DFT results

Within PBEsol, CdGa3 [Cmmm] (-1% uniaxial strain along [010]) is found to have a cell volume per atom of 18.7 Å³ per atom. Within HSEsol, Mn2MoN [P-6m2] is found to have a maximum local spin moment of 3.060 μ_B. Within BEEF-vdW, monoclinic MoTa₂SnSe₈ [P2/m] is found to have an electronic density of states near the Fermi level (within about 0.4 eV) of 0.302 states/eV per atom. Within PET-OMat-S (machine-learned potential), YScInN3 [Imm2] (+1.5% uniaxial strain along [001]) is found to have an energy relative to the unstrained structure of 2.256 meV/atom and a stress along the uniaxial loading direction (positive for tension) of 3.649 GPa. rhombohedral IrAuF₆ [R-3] was studied in PBEsol, where its magnetic moment equals 0.25 μB per atom. Within r2SCAN, trigonal Mo₂C [P-31m] is found to have an electronic density of states near the Fermi level (within about 0.2 eV) of 0.624 states/eV per atom. Within r2SCAN, tetragonal Sr₂Cu₂MgO₂Se₂ [I4/mmm] is found to have a harmonic mean of the directional hole effective masses of 0.660 m0. Within HSE06, tetragonal Na₂LaReN₄ [I-4] is found to have an E_f of -0.58 eV/atom. hexagonal Mn₂C [P6₃/mmc] (keeping the Mn₂N lattice) was studied in HISS, where its c33 equals 770.7 GPa, its c44 equals 186.9 GPa, its Hill-averaged Poisson ratio equals 0.224, its v_L (polycrystal) equals 8.397 km/s, its polycrystalline shear wave velocity equals 5.010 km/s and its Θ_D (elastic) equals 806.1 K. monoclinic V₃SnO₈ [P2] was studied in HSE06, where its magnetic moment equals 0.25 μB per atom. tetragonal AgCuZnGeTe₄ [I-4] ((001) plane strained biaxially by +1%) was studied in SevenNet-0 (machine-learned potential), where its cell volume per atom equals 29.9 Å³ per atom. tetragonal Ba₂PtHgN [P4/mmm] was studied in HISS (remark: without LO-TO splitting), where its top zone-centre optical mode equals 782 1/cm. Within r2SCAN, cubic TaMoNiAl [F-43m] (uniaxial strain ∥ [001]: +1.5%, transverse dimensions constant) is found to have a mean nearest-neighbour distance of 2.685 Å, a minimum first-shell coordination distance d_min of Mo of 2.685 Å and a distance from Mo to its farthest first-shell neighbor of 2.685 Å. Within r2SCAN, cubic ScCu₂Zn [Fm-3m] is found to have a B_0 of 111 GPa. hexagonal Pd₃Co [P6₃/mmc] ((0001) biaxial strain, ε_∥ = +1.5%, ε_⊥ = 0) was studied in LDA, where its calculated band gap equals 0.00 eV. Within r2SCAN, D023 MnPd3 [I4/mmm] (+2% biaxial strain in the (100) plane) is found to have a cell volume per atom of 15.1 Å³ per atom. Experiment gives unstrained MnPd3 (I4/mmm) a volume of 14.83 Å³/atom (diffraction). triclinic C₁₄H₁₂CoN₂O₁₀ [P-1] (at a pressure of 8 GPa) was studied in r2SCAN+rVV10, where its maximum local spin moment equals 0.004 μ_B. monoclinic LiRuO₃ [P2₁/c] was studied in PBEsol, where its ρ equals 3.557 g/cc, its mean nearest-neighbour distance equals 1.815 Å, its lattice parameter along the a axis equals 5.693 Å, its length of lattice vector b equals 5.428 Å, its unit-cell parameter c equals 10.66 Å and its lattice parameter β (conventional cell) equals 117.8 deg. Within PET-MAD-S 1.6 (machine-learned potential), monoclinic HgMg₄SeTe₄ [Cm] (at a pressure of 4.5 GPa) is found to have a cell volume per atom of 29.5 Å³ per atom. trigonal FePbTeO₆ [P312] was studied in r2SCAN (remark: doubtful), where its maximum local spin moment equals 1.791 μ_B, its electronic density of states near the Fermi level (within about 0.2 eV) equals 0.287 states/eV per atom and its spin polarization P close to the Fermi level equals 93.95 %. Within PBEsol, VPdAu [Pmmm] (+1% uniaxial strain along [001]) is found to have a cell volume per atom of 14.7 Å³ per atom. rhombohedral Ta₃Ru₄Zn [R-3m] was studied in PET-OMat-S (machine-learned potential), where its G_VRH equals 86.09 GPa, its polycrystalline Young's modulus (Hill) equals 229.9 GPa, its c11 equals 364.0 GPa, its c12 equals 173.9 GPa, its c13 equals 160.2 GPa and its c33 equals 376.7 GPa. tetragonal NaYSn₂O₆ [P4/mmm] was studied in r2SCAN, where its conduction-band effective mass equals 0.26 m0. Within HSE06, rhombohedral Mg₂LaTaO₆ [R-3] (uniaxial strain ∥ [11-20]: +3%, transverse dimensions constant) is found to have a mean nearest-neighbour distance of 2.050 Å, a minimum first-shell coordination distance d_min of Ta of 2.001 Å and a distance from Ta to its farthest first-shell neighbor of 2.009 Å.